When chalcostibite copper antimony disulfide is calculated with r2SCAN+rVV10 (remark: without LO-TO splitting), the top optical phonon is 347 cm⁻¹. When CuSbS2 (orthorhombic chalcostibite, Pnma) is measured, the highest zone-centre phonon is 332 cm⁻¹ (film, Raman spectroscopy).
When CoS2 [Pa-3] is calculated with DFT-r2SCAN (remark: without LO-TO splitting), the top optical phonon is 428 cm⁻¹.
When yttrium sesquitelluride (Y2Te3) [Fddd] is calculated with r2SCAN+rVV10 (remark: without LO-TO splitting), the top optical phonon is 191 cm⁻¹.
We ran DFT-r2SCAN on Fe2Al3Si [Fd-3m] (remark: without LO-TO splitting) and found that its top optical phonon is 415 cm⁻¹.